First-principles data

- Zr2FeIr in Fm-3m, cubic: r2SCAN R(450 nm) 51 %, R(550 nm) 52 %, R(633 nm) 49 %, R(650 nm) 50 %
- Y6Si2BiTe3 in C2/m, monoclinic: r2SCAN+rVV10 imaginary part of the dielectric constant due to interband transitions at 0.5 eV 0.48, imaginary part of the dielectric constant due to interband transitions at 0.75 eV 0.30, imaginary part of the dielectric constant due to interband transitions at 1 eV 1.5, imaginary part of the dielectric constant due to interband transitions at 1.25 eV 6.9, imaginary part of the dielectric constant due to interband transitions at 1.5 eV 12, imaginary part of the dielectric constant due to interband transitions at 2 eV 10
- Ti2V4O9 in P-3c1, trigonal: r2SCAN+U second-order elastic constant C11 326 GPa, second-order elastic constant C12 153 GPa, second-order elastic constant C13 151 GPa, second-order elastic constant C33 321 GPa, second-order elastic constant C44 113 GPa, second-order elastic constant C14 -5.4 GPa
- MgPtZn4 in F-43m, cubic: r2SCAN ħω_p 2.11 eV, rms electron group velocity at E_F 5.11 ×10⁵ m/s, ρλ 62.9 ×10⁻¹⁶ Ω m²
- Ce5Sm3N8 in R-3m, rhombohedral: r2SCAN atomic volume 16 A^3/atom
- Te6O11Br2 in Cmcm, orthorhombic: r2SCAN+rVV10 atomic volume 17 A^3/atom; vs measured: volume = 16.93 Å³/atom (diffraction)
- Y8Ni2S in C2/m: r2SCAN absolute value of eQV_zz/h at the sulfur nucleus 2.51 MHz, highest-frequency S NQR line 1.31 MHz
- LaRuPdGe2 in I-4m2, tetragonal: r2SCAN minimum palladium–germanium bond distance d_min 2.48 Å, minimum ruthenium–germanium bond distance d_min 2.48 Å, minimum lanthanum–germanium bond distance d_min 3.27 Å
- Mn3CoPt12 in P4/mmm, tetragonal: r2SCAN absolute value of the spin moment μ_S at the Mn site (SOC included) 4.05 Bohr magnetons, absolute value of the spin moment μ_S at the Co site (SOC included) 2.35 Bohr magnetons, absolute value of the spin moment μ_S at the Pt site (SOC included) 0.20 Bohr magnetons, total spin magnetization with SOC 16.62 μB per formula unit
- TiTaSi2P2 in P4mm, tetragonal: r2SCAN formation energy per atom -0.7 eV atom⁻¹
- PbV2(P2O7)2 in P-1: r2SCAN+U second-order elastic constant C24 8.1 GPa, second-order elastic constant C25 -24.7 GPa, second-order elastic constant C26 -0.3 GPa, second-order elastic constant C34 -12.6 GPa, second-order elastic constant C35 -7.4 GPa, second-order elastic constant C36 21.5 GPa
- Ce2SiBr2 in R-3m, rhombohedral: r2SCAN+rVV10 m_e* (∥ ab) 0.36 m_0, electron mass parallel to the c-axis 43 m_0
- columbite-type nickel(II) metavanadate: HSE06 calculated minimum direct band gap 3.24 eV
- MgPdO3 in R3c, rhombohedral: r2SCAN minimum magnesium–oxygen bond distance d_min 2.01 Å, minimum palladium–oxygen bond distance d_min 2.01 Å
- CaZn5Al7 in Imm2, orthorhombic: r2SCAN R(450 nm) 80 %, R(550 nm) 81 %, R(633 nm) 82 %, R(650 nm) 82 %
- Ca2Au2Zn in Immm, orthorhombic: r2SCAN formation energy per atom -0.7 eV atom⁻¹
- C18H20CuN2O10S2 in P-1: r2SCAN+rVV10 mean atoms-in-molecules (AIM) basin volume for N 12.2 Å³, mean atoms-in-molecules (AIM) basin volume for H 5.5 Å³, mean atoms-in-molecules (AIM) basin volume for Cu 11.4 Å³, mean atoms-in-molecules (AIM) basin volume for C 8.9 Å³, mean atoms-in-molecules (AIM) basin volume for O 16.6 Å³, mean atoms-in-molecules (AIM) basin volume for S 16.6 Å³
- MoP2 in Cmc21: r2SCAN imaginary part of the dielectric constant due to interband transitions at 0.5 eV 2.8, imaginary part of the dielectric constant due to interband transitions at 0.75 eV 7.6, imaginary part of the dielectric constant due to interband transitions at 1 eV 10, imaginary part of the dielectric constant due to interband transitions at 1.25 eV 9.2, imaginary part of the dielectric constant due to interband transitions at 1.5 eV 12, imaginary part of the dielectric constant due to interband transitions at 2 eV 16
- TiVSe3 in R-3, rhombohedral: r2SCAN electron density-of-states effective mass 5.5 m_0, conduction band effective density of states N_c at room temperature 3.2e+20 cm⁻³, ΔE to next CB (same spin) 0.00 eV, hole effective mass m_h* 0.83 m_0, hole density-of-states effective mass 3.1 m_0, hole effective density of states (Nv) at room temperature 1.4e+20 cm⁻³
- La2Rh2PtSi3 in Amm2, orthorhombic: HSE06 calculated bandgap energy 0.0 eV
- BaCu2O2 in I4_1/amd, tetragonal: HSE06 calculated minimum direct band gap 2.58 eV, calculated band gap in the presence of spin-orbit coupling 2.55 eV
- Cs2Rb3UO6 in C2/m, monoclinic: r2SCAN magnetic moment at the U site 0.05 Bohr magnetons
- C15H18O2 in P-1: HSE06 calculated bandgap energy 3.5 eV
- Gd4CoAt5 in P-1, 155Gd Mössbauer spectrum: r2SCAN+rVV10 mean isomer shift δ with respect to a source in SmPd3 0.41 mm/s